First-principles data

DFT (LDA) predicts that the (0001) face of hexagonal sodium bismuthide in P6_3/mmc (14.4-Å-thick slab) has an EA of 2.45 eV.
DFT (LDA) predicts that the (11-20) face of 2H-indium(III) arsenide (6.4-Å-thick slab) has an EA of 4.35 eV. As measured, InAs (F-43m) has an electron affinity of 4.9 eV (300 K).
DFT-PBE predicts that the (010) surface of BiSeI in Pnma (6.3 Å film) has an EA of 4.08 eV. When BiSeI (Pnma) is measured, the electron affinity is 4.1 eV (film, UPS ionisation energy minus the measured optical gap).
DFT (LDA) predicts that a 2D form of rhombohedral WSTe in R3m (1-layer) (remark: doubtful) has an EA of 4.70 eV.
DFT-PBE predicts that the (100) face of tetragonal In2AlAs3 in I-4m2 (6.4-Å-thick slab) has an EA of 4.60 eV.
DFT-PBEsol gives the (11-20) face of rhombohedral ordered Cd0.5Mg0.5S0.5Se0.5 in R3m (4.2-Å-thick slab) an EA of 3.61 eV.
PBE+D3 predicts that the (001) face of monoclinic silver diphosphide in P2_1/c (18.1-Å-thick slab) has an EA of 5.00 eV.
HSE06@PBE predicts that the (11-20) face of trigonal CdZn2Se3 in P3m1 (6.1-Å-thick slab) has an EA of 3.48 eV.